DFT results

| crystal | space group | case | functional | volume per atom [A^3/atom] | measured |
|---|---|---|---|---|---|
| BaFCl | F-43m | at 4 GPa | LDA | 23.7 | BaFCl (P4/nmm) at ambient pressure: volume = 23.25 Å³/atom (diffraction) |
| HgB2CSn | Pmn21 | - | rev-vdW-DF2 | 16.2 | - |
| PtNiSi4 | R-3m | at p = 2.5 GPa | r2SCAN | 14.4 | - |
| Ca3Ag3PAs2 | P-6 | - | PBEsol | 20.1 | - |
| hexagonal close-packed zinc metal | - | at p = 2 GPa | PBE+D3(BJ) | 13.8 | Zn (P63/mmc) at ambient pressure: volume = 15.21 Å³/atom (diffraction) |
| Sr2ZrPbO6 | I4/m | - | PBEsol | 14.1 | - |
| titanium(IV) oxide | P3221 | -0.75% isotropic strain within the (0001) plane | GFN1-xTB (tight binding) | 16.9 | unstrained TiO2 (P42/mnm): volume = 10.39 Å³/atom (diffraction) |
| ordered In0.25Ga0.5Al0.25Sb | P1 | P1 ordered phase, 80% dissimilar pairs | PBE | 31.7 | - |